DFT results

[r²SCAN, for its lowest face] Gd2BiO2 (space group I4/mmm): E_surf = 0.82 J/m^2, work function = 3.31 eV
[DFT-r2SCAN] scheelite thorium germanate: volume per atom = 12.8 Å³/atom [observed: ThGeO4 (I41/amd): volume = 14.24 Å³/atom (diffraction)]
[DFT-r2SCAN] Pt3La2Ge (space group Pmm2): volume per atom = 22.7 Å³/atom
[DFT-r2SCAN] Na2PtH2F8 (space group C2/m), (100) surface: IP = 7.71 eV
[r²SCAN+U] Mo16SnMg7O32 (space group I-42m): bulk modulus B = 154 GPa
[DFT-HSE06] SnGe2O6 (space group P42/mnm): theoretical band gap = 3.21 eV
[DFT-PBEsol] InAg3Ba2 (space group Cm): heat of formation = -0.29 eV/atom
[DFT-r2SCAN] Al20YGd11O48 (space group F222), (001) facet (remark: may be polar): surface energy per unit area = 2.10 J/m^2
[DFT-r2SCAN] AlLiSiO4 (space group I-4), NM calculation: volume per atom = 11.4 Å³/atom [observed: AlLiSiO4 (Pna21): volume = 11.54 Å³/atom (diffraction)]
[learned potential, on a structure that it relaxed and DFT didn't] Pd2CoTe2 (space group Ibam), (001) facet, slab: large: ΔE_S* (MLFF energy and relaxation, not DFT-relaxed) = -0.82 eV
[DFT-r2SCAN] Be2MnSi (space group I-4m2), (110) facet: surface energy per unit area = 2.34 J/m^2
[r²SCAN0] Ca7Mg(O2)8 (space group P1): volume per atom = 11.9 Å³/atom